formula  space group  system  method  remark  result  measured
BaHN  Pnma  -  vdW-DF-cx  -  E_form -0.89 eV per atom  BaHN (Fm-3m): formation enthalpy = -53.8 kcal/mol (298 K)
orthorhombic LiZrNO  Pmmn  cell parameters taken from LiTiNO  DD-PBE0  doubtful: a control may not isolate what it is meant to, or may not be quite as described  theoretical electronic band gap 1.77 eV  -
orthorhombic Au₂AgAl  Cmmm  -  DFT-r2SCAN  -  cell volume per atom 16.8 Å³/atom  -
orthorhombic SnSi₅  Imm2  -4.5% [001] uniaxial strain, lateral dimensions fixed  DFT-PBEsol  -  theoretical electronic band gap 0.00 eV  -
hexagonal BaCdOPo  P6₃mc  -  DFT-r2SCAN  -  cell volume per atom 29.7 Å³/atom  -
cubic ZrTiMoPd  F4̄3m  -  rev-vdW-DF2  -  electronic density of states near the Fermi level (within about 0.2 eV) 0.506 states/eV per atom; average Fermi velocity 3.696 10⁵ m/s  -
LuOsSi3  I4mm  -  DFT-PBEsol  -  theoretical electronic band gap 0.00 eV  -
orthorhombic BaCu₄As₂  Cmmm  cell parameters taken from BaCu₄P₂  r2SCAN+SOC  -  theoretical electronic band gap 0.00 eV  -
Nb2Mn  I4/mcm  -  MACE-MPA-0 (machine-learned potential)  -  elastic constant C44 36.81 GPa; Poisson's ratio from the Hill-averaged bulk and shear moduli 0.394; speed of sound (longitudinal, polycrystalline) 5.264 km/s; v_t (polycrystal) 2.201 km/s; Debye temperature (elastic) 292.2 K  -
tetragonal NiAgBi₄  P4/mmm  -  AM05  -  electronic density of states near the Fermi level (within about 0.2 eV) 0.397 states/eV per atom  -
monoclinic LiSePS  Pm  -  DFT-HSE06  -  E_form -0.62 eV per atom  -
triclinic Tl₃Ga₃SeS₂Te₃  P1  -  MACE-MPA-0+D3(BJ) (machine-learned potential)  without LO-TO splitting  highest phonon wavenumber at q = 0 (without LO–TO splitting) 308 cm-1  -
orthorhombic barium pyroarsenate  Imma  -  r2SCAN+D3(BJ)  -  hole effective mass m_h* harmonically averaged over directions 1.477 m_e  -
orthorhombic TaNi₂Cu  Pmmm  -  DFT-PBEsol  -  v_t (polycrystal) 2.276 km/s; Debye temperature (elastic) 330.2 K  -
tetragonal platinous sulfide  -  -  PET-OMAD-S (machine-learned potential)  -  cell volume per atom 18.3 Å³/atom  volume = 18.36 Å³/atom (diffraction)
orthorhombic BaGa₂Se₂Te₂  Cccm  -  DFT-PBEsol  -  bulk modulus B_0 27 GPa  -
cubic ZrAuCuIn  F4̄3m  cell parameters taken from ZrIrCuIn  HSE03  -  theoretical electronic band gap 0.00 eV  -
rhombohedral calcium fluosilicate  R3̄  -  PET-MAD-S 1.6 (machine-learned potential)  -  cell volume per atom 13.4 Å³/atom  -
monoclinic ordered PbMnS₁.₅Te₀.₅  Pm  -  HISS  not the ground state  cell volume per atom 28.9 Å³/atom  -
tetragonal CaGd₂InS  P4/mmm  -  BLYP+U  not the ground state  electronic density of states near the Fermi level (within about 0.2 eV) 0.454 states/eV per atom; spin polarization near E_F 20.84 %; maximum site-projected spin moment 6.981 Bohr magnetons  -
MgSc2HfN4  P2/m  +3% uniaxial strain along [100], other dimensions held  PET-OMAD-S (machine-learned potential)  without LO-TO splitting  highest phonon wavenumber at q = 0 (without LO–TO splitting) 664 cm-1  -
rhombohedral BaPt₂In  R3̄m  -  PET-OMat-S (machine-learned potential)  -  elastic constant C44 15.87 GPa; Poisson's ratio from the Hill-averaged bulk and shear moduli 0.301; speed of sound (longitudinal, polycrystalline) 2.759 km/s; v_t (polycrystal) 1.472 km/s; Debye temperature (elastic) 164.4 K  -
triclinic CaLaZnNbO₆  P1  -  DFT-r2SCAN  -  Debye temperature (elastic) 455.1 K  -
orthorhombic WRh  Pmma  -  DFT-HSE06  -  electronic density of states near the Fermi level (within about 0.2 eV) 0.591 states/eV per atom; average Fermi velocity 5.942 10⁵ m/s  -